Calculated properties

1. Y₅NiAu₄ (#123), (101)-oriented surface, film 10.3 angstroms in thickness: PBEsol work function Φ 3.66 eV
2. Ni₃InAl₂, (110)-cut slab, ca. 8 Å thick, in the ordered crystal's own setting: PBEsol work function Φ 4.68 eV
3. Ba₂Bi₂O₂Te₃ (#12), (010)-oriented surface, film 6.5 angstroms in thickness: r2SCAN+D3(BJ) (remark: doubtful) work function Φ 4.07 eV
4. MoPtPdNi (P4mm), (110) surface, 5.7 Å film: r2SCAN+rVV10 work function Φ 4.97 eV
5. Sc₂NiAl, (110)-cut slab, about 9 Å thick, with indium in place of the outermost aluminum: vdW-DF3-opt1 work function Φ 3.99 eV
6. YZn₂Ga₂ (#129), (100)-oriented surface, film 6.1 angstroms in thickness: r2SCAN+SOC (remark: doubtful: the cells may differ in a second way, such as a distortion that only some of them made, so their differences needn't come from the stated change) work function Φ 3.86 eV
7. TaPd₃, (101̄0)-cut slab, ~14 Å thick ({10-10} of the parent hexagonal lattice): r²SCAN work function Φ 4.75 eV
8. aluminum (#139), (110)-oriented surface, film 22.0 angstroms in thickness: AM05 work function Φ 4.07 eV [experiment: Al (fcc, Fm-3m): work function = 4.28 eV ((110) face)]
9. Mg₂ScPd₂ (#164), (112̄0)-oriented surface, film 9.0 angstroms in thickness: HSE06 work function Φ 3.69 eV
10. Mg₆CuZn (#139), (100)-oriented surface, film 4.4 angstroms in thickness: PBEsol (remark: doubtful) work function Φ 3.63 eV
11. Pd₂CuSn₄ (#166), (101̄1)-oriented surface, film 11.0 angstroms in thickness: vdW-DF3-opt1 work function Φ 4.49 eV
12. PtNi₂Cu₃ (#8), (010)-oriented surface, film 3.9 angstroms in thickness: vdW-DF-C09 work function Φ 4.53 eV
13. Ti₅AuIn₄ (#123), (101)-oriented surface, film 11.7 angstroms in thickness: r2SCAN+SOC work function Φ 3.71 eV
14. BaAu₂GaAl (#119), (100)-oriented surface, film 4.5 angstroms in thickness: HSE06 work function Φ 3.24 eV
15. Co3CuAl4 (P4/mmm), (110) surface, 6.0 Å film: HSE06 work function Φ 4.64 eV
16. Li₂PtAl (#216), (110)-oriented surface, film 12.7 angstroms in thickness: PBEsol work function Φ 3.95 eV
17. MgYTl (#189), (101̄0)-oriented surface, film 6.5 angstroms in thickness: vdW-DF-C09 work function Φ 2.71 eV
18. Pd2Ni6N, (111) film, about 8 Å thick (on the ordered crystal's own axes), with Cu for the outermost Ni: rVV10 work function Φ 5.23 eV
19. Mg₂LaZn₂, (100)-cut slab, ≈9-Å-thick layer with the outermost La substituted by Ce, indices in the ordered crystal's lattice basis: r²SCAN (remark: doubtful: the cell isn't fully relaxed) work function Φ 3.37 eV
20. Ir₈Pd (#139), (001)-oriented surface, film 3.8 angstroms in thickness: r²SCAN work function Φ 5.71 eV
21. HfZrZn4, (100) film, about 8 Å thick ({11-20} on the underlying hexagonal axes), with Li for the outermost Zn: PBEsol work function Φ 3.97 eV
22. ordered TaW₄.₅Mo₀.₅ (#164), (101̄0)-oriented surface, film 7.8 angstroms in thickness: PBEsol work function Φ 4.35 eV
23. Pt₃Pd (#194), (0001)-oriented surface, film 4.6 angstroms in thickness: HSE06 work function Φ 5.51 eV
24. Y₅P₄S (#87), (110)-oriented surface, film 12.5 angstroms in thickness: HSE06 work function Φ 3.24 eV
25. Bi₃Se₄ (#166), two-dimensional (2D) nanosheet, 2-layer: LDA work function Φ 4.76 eV
26. RuRh₂Co (#166), (112̄0)-oriented surface, film 6.6 angstroms in thickness: PBEsol work function Φ 4.54 eV
27. Ca₃CuN₂O (#123), (110)-oriented surface, film 9.8 angstroms in thickness: r2SCAN+rVV10 work function Φ 3.41 eV
28. Y₂RhSi₂ (#127), (100)-oriented surface, film 13.0 angstroms in thickness: PBEsol work function Φ 3.44 eV
29. Zr₂Nb₂CN₃ (#160), (112̄0)-oriented surface, film 4.8 angstroms in thickness: HSE06 work function Φ 3.25 eV
30. WIr2Ga, (110) film, about 10 Å thick: vdW-DF2 work function Φ 5.02 eV
31. Fe5Ga (C2/m), (110) surface, 10.4 Å film: HSE06 work function Φ 3.61 eV
32. V₄Mo (#166), (0001)-oriented surface, film 17.4 angstroms in thickness: r²SCAN work function Φ 3.83 eV